DFT results

Calculations on YAg3Si2 in P6/mmm with MACE-MPA-0 (machine-learned potential) (remark: without LO-TO splitting) yield a highest phonon wavenumber at q = 0 (without LO–TO splitting) of 247 cm⁻¹.

With DFT-LDA, we obtain for Al3P2As in P3m1 (remark: without LO-TO splitting) a highest phonon wavenumber at q = 0 (without LO–TO splitting) of 442 cm⁻¹.

With SevenNet-l3i5 (machine-learned potential), we obtain for Mn2Fe2PdNi11 in Amm2 (remark: without LO-TO splitting) a highest phonon wavenumber at q = 0 (without LO–TO splitting) of 274 cm⁻¹.

Calculations on CoPd3GeSi3 in Pm with PET-OMat-S (machine-learned potential) (remark: without LO-TO splitting) yield a highest phonon wavenumber at q = 0 (without LO–TO splitting) of 387 cm⁻¹.

With DFT (PBEsol), we obtain for BaH2 (barium hydride) in Pnma (remark: without LO-TO splitting) a highest phonon wavenumber at q = 0 (without LO–TO splitting) of 968 cm⁻¹.

With SevenNet-0 (machine-learned potential), we obtain for ScMnC2 in R-3m (remark: doubtful: it relaxed to a cell whose proportions differ from the given one's by over 8%; without LO-TO splitting) a highest phonon wavenumber at q = 0 (without LO–TO splitting) of 551 cm⁻¹.

With PET-OMat-S (machine-learned potential), we obtain for PtCu in P4/mmm (at 6 GPa) (remark: without LO-TO splitting) a highest phonon wavenumber at q = 0 (without LO–TO splitting) of 238 cm⁻¹.

Calculations on TiPtSi in Pnma with DFT (PBEsol) (remark: without LO-TO splitting) yield a highest phonon wavenumber at q = 0 (without LO–TO splitting) of 451 cm⁻¹.

With DFT (PBEsol), we obtain for SrBiO2I in Cmcm (-0.5% uniaxial strain parallel to [100]) (remark: without LO-TO splitting) a highest phonon wavenumber at q = 0 (without LO–TO splitting) of 523 cm⁻¹.

With GFN1-xTB (tight binding), we obtain for β-tin in I4_1/amd (under biaxial strain of -1% in the (001) plane) (remark: without LO-TO splitting) a highest phonon wavenumber at q = 0 (without LO–TO splitting) of 219 cm⁻¹. Measurements on unstrained Sn (β-Sn, I41/amd) find a highest zone-centre phonon of 132.5 cm⁻¹ (Γ5 mode, neutron scattering).

With GFN1-xTB (tight binding), we obtain for GeSi3 in Pmn2_1 (under biaxial strain of -1.5% in the (010) plane) (remark: without LO-TO splitting) a highest phonon wavenumber at q = 0 (without LO–TO splitting) of 463 cm⁻¹. When Si0.75Ge0.25 (diamond-type random alloy, Fd-3m) is measured, the highest zone-centre phonon is 502 cm⁻¹ (film, 300 K, Raman scattering).

Calculations on GdInPb in P6_3/mmc with PET-OMat-S (machine-learned potential) (remark: without LO-TO splitting) yield a highest phonon wavenumber at q = 0 (without LO–TO splitting) of 119 cm⁻¹.